Simulation summary

Task: estimate the HSE result for a (11-20) film of W2Al (≈13-Å-thick layer, film plane {110} in the underlying cubic frame, outermost Al exchanged for Pt).
Answer: density of electronic states g(E) within roughly 0.2 eV on either side of the Fermi level 0.507 states/eV per atom

In the lab, undoped TeO2 (P41212) shows a band gap of 3.58 eV (powder, 295 K, diffuse reflectance).
Task: estimate the DD-RSH-CAM result for P substituting for O (next to 1 Te) in γ-TeO2 (P212121) (6.25% P) (remark: doubtful).
Answer: calculated widest gap in the density of states around E_F 2.360 eV

Q: What does SevenNet-0 (machine-learned potential) give for V_Cs× in elpasolite Cs2NaBiF6 (Fm-3m) (30-atom simulation cell, with respect to the elemental phases)?
A: The formation energy E_f is 3.98 eV.

Task: estimate the HSE result for a (0001) slab of CuZnAs (P-3m1) (film 7.2 angstroms in thickness).
Answer: calculated band gap 0.00 eV

Task: estimate the GFN1-xTB (tight binding) result for AlGa3NPAs2 (Cm).
Answer: Voigt–Reuss–Hill shear modulus 35.94 GPa, polycrystalline Young's modulus (Hill) 91.78 GPa, mixing enthalpy with respect to I-42m Ga4NPAs2 and I-42m Al4NPAs2 -34.42 meV per atom, Poisson's ratio ν_H in the Hill approximation 0.277, empirical Vickers hardness estimate 5.427 GPa and longitudinal sound velocity v_l (polycrystalline) 5.082 km s⁻¹

Task: estimate the PET-OMAD-S (machine-learned potential) result for CaZnGa3 (I-4m2) (remark: without LO-TO splitting).
Answer: highest-frequency Γ mode without LO–TO splitting 241 cm-1

Task: estimate the r²SCAN+SOC result for a (100) slab of UO3 (uranic oxide) (P2_12_12_1) (film 13.0 angstroms in thickness) (remark: doubtful: it includes the strain energy of another functional's geometry).
Answer: surface energy 0.73 J m⁻²

In the lab, bulk Cu2O (Pn-3m) shows a band gap of 2.17 eV (300 K, direct).
Q: What does vdW-DF2 give for the (101) surface of Cu2O (P43212) (10.5 Å film) (remark: doubtful: the cells may differ in a second way, such as a distortion that only some of them made, so their differences needn't come from the stated change)?
A: The calculated band gap is 0.28 eV.

Task: estimate the DFT-LDA result for Sc6Sb2P (P-62m).
Answer: density of electronic states g(E) within roughly 0.4 eV on either side of the Fermi level 1.227 states/eV per atom

Task: estimate the r²SCAN result for the (001) surface of ZrTa2C3 (I4/mmm) (6.8 Å film).
Answer: work function 3.56 eV

Q: What does r²SCAN+D3(BJ) give for Zn_Sn× in CdSnZn2O4 (Pm) (32-atom simulation cell, with respect to the elemental phases) (remark: doubtful: a label or description may not fit the structure that was computed)?
A: The formation energy E_f is 0.65 eV.

Task: estimate the LDA (VWN) result for the (110) surface of MoIr (P4/mmm) (7.7 Å film) (remark: doubtful: it includes the strain energy of another functional's geometry).
Answer: surface energy 3.65 J m⁻²

Task: estimate the r²SCAN result for Co2NiCu (I-4m2).
Answer: magnetic moment 1.09 Bohr magnetons per atom

Task: estimate the HSE result for a (110) slab of TaCo (Cmcm) (film 12.7 angstroms in thickness).
Answer: work function 4.10 eV

Task: estimate the PBEsol+DMFT result for KBaCoH6 (F-43m).
Answer: maximum long-time d-shell magnetic moment in the paramagnetic phase 0.019 μB and largest instantaneous d-shell magnetic moment 1.169 μB

Q: What does HSE give for a (101) slab of ordered PbSe0.5Te0.5 (P4/nmm) (film 8.4 angstroms in thickness)?
A: The mean NN distance is 2.930 Å, the film thickness measured between the outermost atomic centers is 7.798 Å and the shortest nearest-neighbor distance is 2.769 Å.

Q: What does HSE give for the (010) surface of La2CoPtGe4 (Amm2) (10.7 Å film)?
A: The density of electronic states g(E) within roughly 0.2 eV on either side of the Fermi level is 0.427 states/eV per atom.

Q: What does HSE give for ordered Ga0.2Al0.8N (I-4)?
A: The lattice constant a is 6.941 Å, the length of lattice vector c is 4.391 Å, the calculated density is 3.889 g/cc, the mean NN distance is 1.894 Å and the shortest nearest-neighbor distance is 1.887 Å.

Task: estimate the PET-OMAD-S (machine-learned potential) result for HfNbSn (I4/mmm).
Answer: cell volume per atom 20.5 Å³/atom

Task: estimate the r²SCAN result for V_Ni× in NiCu2 (P-3m1) (supercell of 27 atoms).
Answer: average outward breathing displacement of the defect's nearest neighbours -0.009 Å and largest displacement magnitude among host-lattice atoms 0.041 Å

Task: estimate the HSE result for HfTi2Ga2 (P4/mbm).
Answer: E_form -0.45 eV atom⁻¹

Q: What does HSE give for Pd_Ag in Ru6IrAg (P4/mmm) (1/4 substitution)?
A: The substitution energy E_sub is -1.72 eV.

Q: What does r²SCAN+D3(BJ)-ATM give for a (100) slab of Sc5In2Al (I4/mmm) (film 4.5 angstroms in thickness)?
A: The density of electronic states g(E) within roughly 0.2 eV on either side of the Fermi level is 1.129 states/eV per atom.

Task: estimate the r²SCAN+SOC result for Br_Se in a sheet of PtSSe (1/12 substitution) (remark: doubtful).
Answer: work function 5.09 eV

Task: estimate the r²SCAN result for S substituting for O in Ba2OTe (P4/nmm) (1 in 8).
Answer: substitution energy E_sub 2.27 eV

Task: estimate the HSE result for BaCaPdO3 (C2/c).
Answer: calculated band gap 1.88 eV

Q: What does GGA-PBEsol give for V_Cd× (site 2 of 2) in MgCd2Zn3Se6 (P3m1) (36-atom simulation cell, with respect to the elemental phases)?
A: The formation energy E_f is 3.03 eV.

Task: estimate the SCAN+rVV10 result for Pb substituting for Tl in Tl2ReCl6 (Fm-3m) (1 in 8) (remark: not the ground state; doubtful: it includes the strain energy of another functional's geometry).
Answer: substitution energy E_sub 1.14 eV

Q: What does HSE give for a (110) slab of HgGeSb2 (I-42d) (film 9.0 angstroms in thickness)?
A: The electron affinity is 4.42 eV.

Q: What does HSE give for Zn_i× in Sr2Zn3Al4Si (P-4m2) (30-atom simulation cell, with respect to the elemental phases) (remark: doubtful: it includes the strain energy of another functional's geometry)?
A: The formation energy E_f is 2.43 eV.

Task: estimate the DFT-LDA result for a (010) slab of Cu2ZnSnSeTe3 (Cm) (film 8.5 angstroms in thickness).
Answer: electron affinity 3.89 eV

Q: What does PBEsol+DMFT give for N_Se (next to 1 Pt and 2 Sn) in VSn2PtSe8 (P2/m) (1/16 substitution)?
A: The maximum long-time d-shell magnetic moment in the paramagnetic phase is 1.372 μB and the largest instantaneous d-shell magnetic moment is 2.125 μB.